* SbAs3Se6 [Pm]: r2SCAN+rVV10 volume per atom 25 Å³/atom
* Li2BaZnAs2 [C2/m], without spin polarization: DFT (PBE) volume per atom 22 Å³/atom
* betaII-Li3VO4: DFT (r2SCAN) volume per atom 11 Å³/atom [experimental value: volume = 10.65 Å³/atom (diffraction)]
* KIrCl4F2 [C2/c]: DFT (r2SCAN) volume per atom 26 Å³/atom
* NaCu2O2(SO4)2 [C2/m]: DFT (r2SCAN) volume per atom 12 Å³/atom
* BaSrZn2Sn2 [P-6m2]: DFT (r2SCAN) volume per atom 30 Å³/atom
* BaP3 [C2/m]: r2SCAN+rVV10 volume per atom 25 Å³/atom
* LaBiNi2O6 [Pc]: r2SCAN+U volume per atom 12 Å³/atom
* TiVB4 [I-4m2]: DFT (r2SCAN) volume per atom 8 Å³/atom
* Sr3V2Re2O12 [P4/mmm]: r2SCAN+U volume per atom 12 Å³/atom
* CaMg2Bi2 [P-3m1]: HSE06+D3 volume per atom 28 Å³/atom [experimental value: volume = 29.76 Å³/atom (diffraction)]
* ScTi3H6 [R-3m]: DFT (PBE) volume per atom 9 Å³/atom
* Na4CdAs2 [R-3m]: r2SCAN+rVV10 volume per atom 28 Å³/atom
* Ba2ZnIrO6 [Fm-3m]: DFT (r2SCAN) volume per atom 13 Å³/atom
* CsIO3 [Pmn21]: DFT (r2SCAN) volume per atom 21 Å³/atom [experimental value: CsIO3 (R3m): volume = 20.37 Å³/atom (296 K, diffraction)]
* Co2SiP [Pmn21]: DFT (r2SCAN) volume per atom 11 Å³/atom
* Na2Mn(SO4)F2 [P-1]: DFT (r2SCAN) volume per atom 13 Å³/atom
* TlW2ReTe3 [P21/m], without spin polarization: DFT (r2SCAN) volume per atom 27 Å³/atom
* KAg2P3 [C2/c]: r2SCAN+rVV10 volume per atom 21 Å³/atom
* CoF3 [Ibam]: r2SCAN+U volume per atom 13 Å³/atom [experimental value: CoF3 (R-3c): volume = 12.09 Å³/atom (diffraction)]
* TiOsB [Cmcm]: DFT (PBE) volume per atom 12 Å³/atom
* Ti3Pt [Pm-3m]: DFT (r2SCAN) volume per atom 16 Å³/atom [experimental value: Ti3Pt (Pm-3n): volume = 15.91 Å³/atom (diffraction)]
* Fr7Ni2Cl11 [C2/m]: r2SCAN+U volume per atom 37 Å³/atom
* LiMo4S8 [P-6m2]: DFT (r2SCAN) volume per atom 19 Å³/atom